Computed values

PbSn2CdS4 in P2/m, monoclinic; PET-OMAD-S (machine-learned potential); bulk modulus B: 61 GPa
Fe5In in Cmmm, orthorhombic; PBEsol; DOS near E_F (about ±0.2 eV): 0.872 states/eV per atom; degree of spin polarisation around E_F: -32.00 %; maximum spin magnetic moment on a single atom: 2.483 μB
Zr4Ir2Co in R-3m, rhombohedral; r2SCAN; DOS near E_F (about ±0.2 eV): 0.524 states/eV per atom; degree of spin polarisation around E_F: 30.23 %; maximum spin magnetic moment on a single atom: 1.566 μB
BaPt2Si in Pmmn, on the lattice of BaCo2Si; optPBE-vdW; DOS near E_F (about ±0.2 eV): 0.419 states/eV per atom
Ge4SeTe3 in Pm, monoclinic, uniaxial strain ∥ [100]: +1.6%; r2SCAN+rVV10 (remark: doubtful: the gap is so narrow that the bands may be inverted); electron effective mass: 0.30 m0
TeSe3O in P1, triclinic, (001) biaxial strain, ε = +3%; PBEsol; average volume per atom: 25.0 Å³/atom
ScCo2Sn in P4/mmm, P4/mmm order with 33% unlike pairs; HSE12s; DOS near E_F (about ±0.4 eV): 0.400 states/eV per atom; degree of spin polarisation around E_F: -45.18 %; maximum spin magnetic moment on a single atom: 1.774 μB; vs experimental value: ScCo2Sn (Fm-3m): ordered moment = 0.55 μB (for Co, magnetization at 5 K)
C4H3FeO4P in Cc, monoclinic; rVV10; ΔH_f: -0.62 eV per atom
CoTeMoO6 in P2_12_12, orthorhombic; evGW@r2SCAN (remark: not the ground state); calculated energy gap: 3.97 eV
Ti5MoRu4 in P4/mmm, +4.5% shear strain between [001] and [110]; BEEF-vdW; DOS near E_F (about ±0.2 eV): 0.574 states/eV per atom
BeMg3S2Te2 in R3m, rhombohedral; MACE-MPA-0 (machine-learned potential); Voigt–Reuss–Hill shear modulus: 15.95 GPa; E_Hill: 43.03 GPa; elastic constant C11: 72.85 GPa; elastic constant C12: 32.34 GPa; elastic constant C13: 31.38 GPa; elastic constant C33: 94.20 GPa
ScPo (scandium polonide) in P6_3/mmc, hexagonal; PBEsol; DOS near E_F (about ±0.2 eV): 0.932 states/eV per atom
Pd6CoPtNi4 in Amm2, orthorhombic; HSE06; DOS near E_F (about ±0.4 eV): 0.395 states/eV per atom; degree of spin polarisation around E_F: -44.91 %; maximum spin magnetic moment on a single atom: 2.444 μB
Ru7IrNi2 in P3m1, trigonal; TM; calculated energy gap: 0.00 eV
Mn3CoGa4 in P4/mmm, tetragonal, (110) biaxial strain, ε = +2%; PBEsol; a-axis lattice constant: 2.723 Å; c-axis lattice parameter: 13.89 Å; D_calc: 8.109 g/cm^3; mean nearest-neighbour distance: 2.546 Å; minimum distance from Ga to its nearest neighbors: 2.455 Å; longest Ga–neighbour distance in the first coordination sphere: 2.723 Å
RuAl3 in P6_3/mmc, hexagonal, (11-20) biaxial strain, ε = +2%; MACE-MPA-0 (machine-learned potential); average volume per atom: 15.7 Å³/atom